Simulation summary

Q: What does HSE06 hybrid DFT give for Pd10Au2SeS [I4/mmm, #139] (uniaxially strained by +2% along [001])?
A: The density of states within about 0.4 eV of the Fermi level is 0.402 states/eV per atom.

Q: What does DFT (PBEsol) give for Hf4ZrTi3O4 [Cm, #8] (+1.6% equibiaxial strain in (010))?
A: The density of states within about 0.4 eV of the Fermi level is 0.393 states/eV per atom, the energy relative to the unstrained cell is 7.883 meV/atom and the mean in-plane stress, positive in tension is 5.701 GPa.

Q: What does DFT (PBEsol) give for Fe3B [Pnma, #62] (uniaxially strained by +1% along [001])?
A: The density of states within about 0.4 eV of the Fermi level is 1.014 states/eV per atom, the spin polarisation near the Fermi level is 10.32 %, the largest spin moment on one atom is 2.076 μB, the energy relative to the unstrained cell is 0.793 meV/atom and the uniaxial stress, positive in tension is 2.578 GPa.

Q: What does MS-PBEl give for Sc5Co4Sb [P4/mmm, #123] (FM)?
A: The density of states within about 0.4 eV of the Fermi level is 0.478 states/eV per atom, the spin polarisation near the Fermi level is 7.98 % and the largest spin moment on one atom is 0.942 μB.

Q: What does HSE06 hybrid DFT give for Pt5Se8Te2 [P3m1, #156]?
A: The density of states within about 0.4 eV of the Fermi level is 0.201 states/eV per atom.

Task: estimate the MS0 result for TaNb3Ni8Cu4 [Fmm2] (at 10 GPa).
Answer: density of states within about 0.4 eV of the Fermi level 0.531 states/eV per atom

Task: estimate the optB88-vdW result for Pd3InSn2Sb6 [R-3, #148].
Answer: density of states within about 0.4 eV of the Fermi level 0.529 states/eV per atom

Task: estimate the r2SCAN meta-GGA result for Mg5ZrTa3 [C2, #5].
Answer: density of states within about 0.4 eV of the Fermi level 0.538 states/eV per atom

Q: What does HSE06 hybrid DFT give for Ni6AlGaSi4 [P6/mmm]?
A: The density of states within about 0.4 eV of the Fermi level is 0.246 states/eV per atom, the shear modulus (Hill average) is 87.36 GPa, the Young's modulus (Hill average) is 224.4 GPa, the elastic constant C11 is 290.3 GPa, the elastic constant C12 is 120.1 GPa and the elastic constant C13 is 95.44 GPa.

Task: estimate the r2SCAN+D3(BJ)-ATM result for W3VS6Se2 [P3m1, #156] (under 2 GPa).
Answer: density of states within about 0.4 eV of the Fermi level 0.089 states/eV per atom, spin polarisation near the Fermi level -50.64 % and largest spin moment on one atom 0.864 μB

Q: What does DFT (PBEsol) give for Fe5Co6Pb [Immm, #71] (same cell size and shape as Fe5Co6Ga)?
A: The density of states within about 0.4 eV of the Fermi level is 0.959 states/eV per atom, the spin polarisation near the Fermi level is -61.05 % and the largest spin moment on one atom is 2.701 μB.

Task: estimate the rVV10 result for BaBi4O6Br2 [I4/mmm, #139].
Answer: density of states within about 0.4 eV of the Fermi level 0.213 states/eV per atom, shear modulus (Hill average) 24.84 GPa, Young's modulus (Hill average) 63.08 GPa, elastic constant C11 108.2 GPa, elastic constant C12 61.15 GPa and elastic constant C13 24.51 GPa

Q: What does r2SCAN meta-GGA give for In2SnGeGa2Se6 [Amm2, #38] (+2.25% equibiaxial strain in (001))?
A: The density of states within about 0.4 eV of the Fermi level is 0.379 states/eV per atom, the energy relative to the unstrained cell is 6.349 meV/atom and the mean in-plane stress, positive in tension is 1.664 GPa.

As measured, FeO (Fm-3m) has an ordered moment of 4.03 μB (for Fe, for the composition Fe₀.₉₉O, at 8 K, by neutron diffraction, on a powder).
Task: estimate the rMS-RPBEl result for FeO [I4/mmm, #139] (remark: not the ground state).
Answer: density of states within about 0.4 eV of the Fermi level 1.165 states/eV per atom and largest spin moment on one atom 3.626 μB

Task: estimate the optB88-vdW result for HfZr2Ni4Ge4 [Immm, #71].
Answer: density of states within about 0.4 eV of the Fermi level 0.443 states/eV per atom

Q: What does HSE06 hybrid DFT give for PbTa5Ge6 [Cmmm, #65]?
A: The density of states within about 0.4 eV of the Fermi level is 0.396 states/eV per atom.